According to r²SCAN+U, triclinic LuMgV₂O₆ [#1] has a formation energy of -2.94 eV per atom. Experimentally, Ni3V2O8 (Cmce) has a density of 4.86 g/cm³ (powder, X-ray density, X-ray and neutron diffraction). According to r²SCAN+rVV10, rhombohedral Ni₃V₂O₈ (nickel orthovanadate) [#166] has a density of 4.99 g/cm³, an energy above competing phases of 20 meV/atom and a cohesive energy of 5.63 eV/atom. At the r²SCAN+rVV10 level, Ba2CdBi2 [Ibam] shows a density of 6.80 g/cm³, an energy above competing phases of 5 meV/atom and a cohesive energy of 3.12 eV/atom. As measured, VO (cubic, defect NaCl type, Fm-3m) has a density of 5.76 g/cm³. According to r²SCAN+U, hexagonal VO (vanadium monoxide) [#187] has a density of 5.66 g/cm³ and an energy above competing phases of 363 meV/atom. At the the learned potential PET-OMat (on structures that it relaxed and DFT didn't) level, tetragonal Ca₃Cu₂O₄Cl₂ [#139] (ion: Cl, by: vacancy) shows a migration barrier for Cl by vacancies, by a learned potential of 0.47 eV. At the r²SCAN level, CsCo2In9 [P6/mmm] shows a formation energy of -0.11 eV per atom. In the lab, KAgSe (P4/nmm) shows a volume of 25.84 Å³/atom (diffraction). According to GGA-PBEsol, tetragonal KAgSe [#129] has a volume of 25.1 Å³ per atom. At the r²SCAN+U level, monoclinic RbCr₂F₆ [#12] shows a density of 3.61 g/cm³ and an energy above competing phases of 20 meV/atom. According to r²SCAN, NaEr(PO4)F [C2/m] has a density of 5.39 g/cm³ and an energy above competing phases of 4 meV/atom. According to DD-r²SCANH with spin-orbit coupling, tetragonal Ag₂MgSiSe₄ [#121] has a calculated band gap of 2.18 eV. At the r²SCAN level, orthorhombic Cs₃Co₂(ClO₄)Cl₆ [#35] shows a volume of 25.6 Å³ per atom. At the r²SCAN level, LiSrAlF6 [P6322] shows a formation energy of -3.87 eV per atom. At the r²SCAN level, Li2SrCu2N2 [I41/amd] shows a calculated least direct gap of 0.29 eV. At the GGA-PBEsol level, trigonal AgV₃S₆ [#157] shows a volume of 18.5 Å³ per atom. According to r²SCAN+rVV10, monoclinic Ni₈PbBi [#8] has a density of 10.11 g/cm³, an energy above competing phases of 82 meV/atom, a cohesive energy of 4.41 eV/atom and a states at Fermi level of 0.98 per eV per atom. Experimentally, HfGeTe (P4/nmm) has a density of 9.88 g/cm³ (tetragonal, X-ray density). According to GGA-PBE, HfGeTe [P4/nmm] has a density of 8.72 g/cm³, a cohesive energy of 4.86 eV/atom and a states at Fermi level of 0.23 per eV per atom. According to HSE, RbLaO2 [R-3m] has a calculated band gap of 4.83 eV. As measured, GeSe (Pnma) has a volume of 22.57 Å³/atom (diffraction). At the r²SCAN+rVV10 level, GeSe [Cmcm] shows a volume of 22.7 Å³ per atom. At the r²SCAN+rVV10 level, tetragonal KBiTe₂ [#140] shows a density of 5.76 g/cm³, an energy above competing phases of 112 meV/atom and a cohesive energy of 2.74 eV/atom. At the r²SCAN level, tetragonal Mn₃RhAl₄ [#123] shows a density of 5.68 g/cm³, an energy above competing phases of 27 meV/atom, a cohesive energy of 4.20 eV/atom and a states at Fermi level of 0.38 per eV per atom. According to HSE, cubic Ba₂GaTaO₆ [#225] has a calculated band gap of 5.53 eV. At the HSEsol level, tetragonal LiAlSiS₄ [#82] shows a volume of 20.8 Å³ per atom. At the r²SCAN level, hexagonal LaMnNi₄ [#180] (remark: the magnetic order is undecided) shows a net magnetic moment of 0.27 μB per atom. According to PBE0, orthorhombic RbSiF₅ [#46] has a formation energy of -3.29 eV per atom. At the a learned potential (on structures that it relaxed and DFT didn't) level, trigonal SrMn(PO₄)₂ [#147] (ion: Li, by: interstitial, directions: 1) shows a migration barrier for interstitial Li along the easiest path, by a learned potential of 1.53 eV. According to r²SCAN+rVV10, rhombohedral Cs₅Lu₃Cr₂S₁₀ [#166] (remark: the magnetic order is undecided) has a magnetisation of 0.14 T. According to GGA-PBE, laitakarite (Bi₄Se₃) has a net magnetic moment of 0.00 μB per atom. According to r²SCAN, MoAl5BC3 [P3m1] (no spin) has a formation energy of -0.05 eV per atom. At the r²SCAN level, H2O [P41212] shows a net magnetic moment of 0.00 μB per atom. At the HSE level, tetragonal K₂ZnSnSe₄ [#121] shows a calculated least direct gap of 2.85 eV. According to r²SCAN+U, AgFe2Cl8 [C2/m] has a density of 2.56 g/cm³ and an energy above competing phases of 19 meV/atom. According to r²SCAN+rVV10, rhombohedral Tl₃Mo₂Cl₉ [#160] has a density of 5.25 g/cm³, an energy above competing phases of -35 meV/atom and a cohesive energy of 3.49 eV/atom.